DFT results

With PBE, we obtain for Zn5S2Se3 in I-4m2 (+1.5% biaxial strain in the (100) plane, other dimensions held) a direction-averaged hole mass m$_{h}$ (harmonic mean) of 0.264 mₑ, an E$_{strain}$ of 4.002 meV per atom and a mean in-plane stress σ$_{∥}$ (positive = tensile) of 2.060 GPa.
Measurements on unstrained MnCr2O4 (Fd-3m) find a volume of 10.72 Å³/atom (diffraction). With rigid-ion Morse (force field), we obtain for MnCr$_{2}$O$_{4}$ in I4$_{1}$md, No. 109 (+3% biaxial strain in the (100) plane) a volume of 11.4 A^3/atom.
Calculations on NaBiO$_{2}$ in C2/c, No. 15 (-1.5% uniaxial strain along [001]) with PBE yield a direction-averaged hole mass m$_{h}$ (harmonic mean) of 0.683 mₑ, an E$_{strain}$ of 1.433 meV per atom and a longitudinal stress in uniaxial tension (+) or compression (−) of -1.789 GPa.
In the lab, NbN (P63/mmc) at ambient pressure shows a volume of 10.55 Å³/atom (diffraction). With PBE, we obtain for anti-NiAs-type NbN (at 20 GPa) a volume of 10.1 A^3/atom.
With PBE, we obtain for La$_{2}$Fe$_{15}$Co$_{2}$ in R-3m, No. 166 a unit-cell edge length a of 8.564 Å and a unit cell dimension c of 12.61 Å.
Calculations on Co₂Ag₂AlBi in P3m1 with PBE yield a volume of 18.5 A^3/atom.
Calculations on InVO$_{3}$ in R3c, No. 161 (-1.2% uniaxial strain along [0001]) with PBEsol yield an electronic DOS in a window of about ±0.2 eV centered on the Fermi energy of 0.598 states/eV per atom, a spin polarization around the Fermi energy of 96.21 %, a maximum spin magnetic moment on a single atom of 1.444 Bohr magnetons, an E$_{strain}$ of 0.533 meV per atom and a longitudinal stress in uniaxial tension (+) or compression (−) of -1.219 GPa.
With MACE-MPA-0 (machine-learned potential), we obtain for TaCr3Si4 in R3 a compression modulus of 185 GPa.
With r2SCAN, we obtain for HfNbO4 in P21 a ⟨d$_{NN}$⟩ (Nb site, 7-fold coordination) of 2.116 Å.
As measured, C (P63/mmc) has a = 2.456, c = 6.706 Å (graphite) and a density of 3.52 g/cm³ (hexagonal diamond (lonsdaleite, 2H), theoretical density from lattice constants). Calculations on graphite (C) in P6$_{3}$/mmc, No. 194 with rev-vdW-DF2 yield a unit-cell edge length a of 2.466 Å, a unit cell dimension c of 6.615 Å, a density ρ of 2.291 g/cm3, an average distance from each atom to its closest neighbor of 1.424 Å and a minimum C–neighbor distance d$_{min}$ of 1.424 Å.
With PBEsol, we obtain for Cd$_{3}$SnSe$_{3}$Te in P3m1, No. 156 (on the lattice of Cd3ZnSe3Te) (remark: without LO-TO splitting) a highest-frequency Γ mode without LO–TO splitting of 219 1/cm.
Calculations on PbBeS$_{2}$ in R-3m, No. 166 with PBE yield an electronic DOS in a window of about ±0.2 eV centered on the Fermi energy of 0.074 states/eV per atom.